DFT results

Formula; Symmetry; System; Theory; Result; lab value
Pt8Al; I4/mmm; -1% uniaxial strain along [001]; DFT (PBEsol); volume per atom 14.9 A^3/atom; -
Ir3Co; I4/mmm, #139; uniaxially strained by +1% along [001]; DFT (PBEsol); volume per atom 13.2 A^3/atom; -
C12H16NiO2S8; P-1, #2; P = 4 GPa; HSE06+D3(BJ); lowest zone-center optical phonon frequency (negative if imaginary) 64.48 cm⁻¹; -
C7H3F2N; P21/m, #11; P = 1 GPa; rVV10; volume per atom 10.6 A^3/atom; C7H3F2N (P21/m) at ambient pressure: volume = 11.80 Å³/atom (172 K, diffraction)